Computed values

We ran PBE+D3(BJ) on a neutral niobium monovacancy in NbHfS4 in P-3m1 (24-atom supercell) and found that its density of electronic states g(E) within roughly 0.4 eV on either side of the Fermi level is 0.248 states/eV per atom.
When a neutral phosphorus monovacancy (next to 2 Al and 2 Ga) in AlGa4P5 in Imm2 (30-atom supercell) is calculated with DFT-HSE06 (remark: doubtful), the total spin moment per cell is 0.500 μ_B and the largest atomic spin magnetic moment is 0.078 μ_B.
We ran WC on a (1 1 0) slab of CaBaSi4 in C222_1 (19.5 Å thick film) and found that its density of electronic states g(E) within roughly 0.2 eV on either side of the Fermi level is 0.277 states/eV per atom.
When a (1 1 0) slab of zircon-type LuPO4 in I4_1/amd (7.2 Å thick film) is calculated with HSE06@PBE, the calculated direct band gap is 6.326 eV. As measured, bulk LuPO4 (I41/amd) has an optical gap of 8.6 eV (host exciton creation energy).